Within DFT-PBEsol, Mg3AuAl3Si2 (space group P-62m) is found to have a volume of 17.5 Å^3/atom. Within HSE06+D3, PbBrI (space group R-3m) (+2% (0001) biaxial strain, out-of-plane dimension fixed) is found to have an average nearest-neighbor distance ⟨dNN⟩ of 3.165 Å, a minimum first-shell coordination distance d_min of I of 3.247 Å and a longest I–neighbour distance in the first coordination sphere of 3.247 Å. SnSbO2I (space group I4mm) was studied in mTASK, where its hole eff. mass (directional harmonic avg.) equals 0.819 m0. Be2RaP2 (space group I4/mmm) was studied in BEEF-vdW, where its volume equals 18.9 Å^3/atom. Within HSE06+D3(BJ), 3R-tungsten diselenide is found to have a calculated minimum vertical band gap of 2.043 eV. When WSe2 (2H, P63/mmc) is measured, the smallest direct gap is 1.73 eV. Within HSE06+D3(BJ), Ge3Ga3Sb3SeS2 (space group P31m) (-2% strain applied along the [11-20] axis) is found to have a lowest optical phonon frequency at Γ (imaginary shown as negative) of 54.54 cm^-1. V4WRu (space group Cmmm) (-2% biaxial strain in the (001) plane) was studied in DFT (r2SCAN), where its lowest optical phonon frequency at Γ (imaginary shown as negative) equals 184.7 cm^-1. Within r2SCAN+rVV10, NiCoLa2O6 (space group R-3) is found to have an enthalpy of formation of -2.60 eV/atom. Within DFT-PBEsol, CuAgBa2P2 (space group P-6m2) (remark: without LO-TO splitting) is found to have a highest-frequency Γ mode without LO–TO splitting of 264 cm^-1. Within MACE-MPA-0 (machine-learned potential), TaVAl2 (space group P4/mmm) is found to have an enthalpy of formation of -0.19 eV/atom. Ga4PAsSb2 (space group Pmm2) (+1.5% strain along the [010] axis, no transverse cell relaxation) was studied in B3PW91, where its calculated minimum vertical band gap equals 0.975 eV. Within DFT (r2SCAN), ZrSiO4 (space group F-43m) is found to have a lowest optical phonon frequency at Γ (imaginary shown as negative) of 46.85 cm^-1. Zr2TaSi3C6 (space group P3m1) was studied in rMS-RPBEl, where its calculated band gap Eg equals 0.00 eV. Within DFT-PBEsol, AlCuNi (space group Cmcm) (+2.4% (010) biaxial strain, out-of-plane dimension fixed) (remark: without LO-TO splitting) is found to have a highest-frequency Γ mode without LO–TO splitting of 325 cm^-1. Within PET-OMAD-S (machine-learned potential), α-quartz SiO2 (space group P3221) (at 4.5 GPa) is found to have a G_VRH of 40.12 GPa, a Hill-averaged Young's modulus of 96.65 GPa, an elastic tensor component C11 of 87.48 GPa, an elastic tensor component C12 of 31.40 GPa, an elastic tensor component C13 of 30.59 GPa and an elastic tensor component C33 of 139.9 GPa. In the lab, SiO2 (P3221) at ambient pressure shows a shear modulus of 44.1 GPa (single crystal, Hill average of measured single-crystal constants). In the lab, SiO2 (quartz, P3121) at ambient pressure shows a Young's modulus of 76 GPa (single crystal, whisker, along whisker axis) and a C12 of 7 GPa (single crystal, 293 K). In the lab, SiO2 (α-quartz, P3121) at ambient pressure shows a C11 of 86.05 GPa (single crystal, 298 K, constant electric field), a C13 of 12 GPa (single crystal, 293 K, ultrasonic) and a C33 of 105.75 GPa (single crystal, constant electric field). Within r2SCAN+SOC, ZrTa2W3 (space group P2/m) (on the lattice of TiTa2W3) is found to have a DOS within ~0.2 eV of EF of 0.923 states/eV per atom. Within r2SCAN+SOC, Mg2KCsSbAs (space group Imm2) is found to have an enthalpy of formation of -0.78 eV/atom. Within DFT-PBEsol, Sr2MnPbTe4 (space group P2/m) is found to have a magnetization M of 0.62 μB per atom. Within GFN1-xTB (tight binding), AlGa3NP3 (space group Pmm2) is found to have a Debye temperature (elastic) of 402.5 K. Within SevenNet-0 (machine-learned potential), CuPdAg4 (space group Pmmm) is found to have a bulk elastic modulus of 98 GPa. Within PBEsol+DMFT, NiCaSi (space group P4/nmm) is found to have a highest long-lived on-site d-electron moment in the paramagnetic (PM) phase of 0.052 Bohr magnetons, a largest unscreened (instantaneous) d-shell local moment of 0.957 Bohr magnetons and a quasiparticle mass enhancement factor m*/mb of 1.129. CuNiTiSi2 (space group I-4m2) was studied in SevenNet-0 (machine-learned potential), where its lowest optical phonon frequency at Γ (imaginary shown as negative) equals 95.49 cm^-1. Within PET-MAD-S 1.6 (machine-learned potential), Al2WMo (space group Fm-3m) (remark: doubtful: the cell is unstable against strain in DFT) is found to have an elastic tensor component C11 of 61.23 GPa, an elastic tensor component C12 of 249.7 GPa and an elastic tensor component C44 of 134.0 GPa. W3As4 (space group I4/mmm) was studied in HISS, where its volume equals 15.5 Å^3/atom. CdHgS2 (space group I-42d) was studied in hybrid DFT (HSE06), where its calculated minimum vertical band gap equals 1.237 eV. Mo2P3 (space group P-6m2) (+2.25% biaxial strain in the (0001) plane, other dimensions held) was studied in PET-MAD-S 1.6 (machine-learned potential), where its elastic strain energy equals 16.18 meV atom⁻¹ and its ⟨σ∥⟩ (tension positive) equals 7.254 GPa. ZrCaSiGeO7 (space group P1) was studied in N12, where its average electronic part of the relative permittivity equals 3.374 and its zero-frequency electronic refractive index (directional average) equals 1.837. A15 trichromium silicide was studied in BEEF-vdW, where its enthalpy of formation equals -0.33 eV/atom. Measurements on Cr3Si (Pm-3n) find a formation enthalpy of -140 kJ/mol (298 K). Within DFT-PBEsol, AlNiP (space group F-43m) is found to have a DOS within ~0.2 eV of EF of 0.184 states/eV per atom, an average Fermi velocity of 4.858 10⁵ m/s, a G_VRH of 51.12 GPa, a Hill-averaged Young's modulus of 137.6 GPa, an elastic tensor component C11 of 184.1 GPa and an elastic tensor component C12 of 130.5 GPa. 1T-vanadium diselenide (space group P-3m1) (-1% strain applied along the [0001] axis) was studied in r2SCAN+D3(BJ), where its DOS within ~0.2 eV of EF equals 0.525 states/eV per atom, its average Fermi velocity equals 1.803 10⁵ m/s, its spin polarization near the Fermi level equals 83.56 %, its largest local spin magnetic moment μ_spin equals 1.300 Bohr magnetons, its elastic strain energy equals 0.239 meV atom⁻¹ and its axial stress under uniaxial loading (tensile positive) equals -0.350 GPa. scandium(III) selenide (space group R-3c) was studied in AM05, where its conduction-band effective mass equals 1.08 m0. Within OFR2, HfYB4 (space group P6/mmm) is found to have a volume of 10.8 Å^3/atom.